Q: What does HSE give for ScTaPt₄Ga₂ [P-6m2] (at 6 gigapascals)?
A: The calculated band gap is 0.00 eV.

Q: What does PET-OMat-S (machine-learned potential) give for FeNi₉Cu₂ [P4/mmm] (-1.2% uniaxial deformation along [001])?
A: The energy relative to the unstrained cell is 0.647 meV/atom and the uniaxial stress, positive in tension is -1.555 GPa.

Q: What does HSE give for Cu2STe [R3m] (at 4.5 GPa)?
A: The density of states within about 0.4 eV of the Fermi level is 0.490 states/eV per atom.

Q: What does SevenNet-l3i5 (machine-learned potential) give for MoCoSi [F-43m]?
A: The formation energy is -0.31 eV/atom.

Q: What does r2SCAN+rVV10 give for SnC₂O₄ [C2/c] (-1.5% biaxial strain parallel to (001))?
A: The longest distance from Sn to its first shell of neighbours is 2.376 Å and the strain normal to the (001) plane is 1.061 %.

When Y2OS2 (P21/c) is measured, the volume is 19.20 Å³/atom (293 K, diffraction).
Task: estimate the rVV10 result for Y₂OS₂ [P4/nmm].
Answer: volume 20.9 Å³/atom

Q: What does BEEF-vdW give for Pt₅Ti₂Al₇ [Cmmm] (cell parameters taken from Pt₅Cu₂Al₇)?
A: The density of states within about 0.4 eV of the Fermi level is 0.578 states/eV per atom.

Task: estimate the r²SCAN result for TiTa₃CN₃ [P3m1].
Answer: density of states within about 0.2 eV of the Fermi level 0.402 states/eV per atom

Task: estimate the HSE06+D3(BJ) result for C12Br8N4S2 [C2/m] (on the lattice of C12Cl8N4S2) (remark: doubtful: the gap is so narrow that the bands may be crossed or inverted).
Answer: calculated smallest direct gap 0.047 eV

Task: estimate the SCAN result for BeSe₂ [Pnnm] (at 2 gigapascals).
Answer: calculated smallest direct gap 0.808 eV

Q: What does r2SCAN+D3(BJ) give for C₈H₅ClN₄ [P-1] (-0.5% biaxial strain parallel to (001))?
A: The longest distance from C to its first shell of neighbours is 1.472 Å and the strain normal to the (001) plane is 0.414 %.

Q: What does vdW-DF-cx give for MnNiCl6 [P-31m]?
A: The volume is 21.0 Å³/atom.

Measurements on unstrained Nb3Au2 (I4/mmm) find a = 3.38, c = 15.18 Å (diffraction).
Q: What does r²SCAN give for Nb₃Au₂ [I4/mmm] (-0.5% biaxial strain parallel to (001))?
A: The lattice constant a is 3.383 Å, the lattice constant c is 15.36 Å, the density is 12.71 g/cm³, the mean distance to the nearest neighbour is 2.837 Å, the shortest distance from Au to its first shell of neighbours is 2.836 Å and the longest distance from Au to its first shell of neighbours is 3.383 Å.

Task: estimate the LDA result for C12H12S4 [P21/c] (at 6 GPa).
Answer: calculated smallest direct gap 0.374 eV

Q: What does rSCAN give for SrSiO3 [Pm-3m] (-0.5% biaxial strain in the (001) plane)?
A: The energy relative to the unstrained cell is 0.687 meV/atom and the mean in-plane stress, positive in tension is -1.879 GPa.

Q: What does MACE-MPA-0 (machine-learned potential) give for PbZrSn2O7 [P21/m] (remark: without LO-TO splitting)?
A: The highest zone-center phonon frequency is 747 cm-1.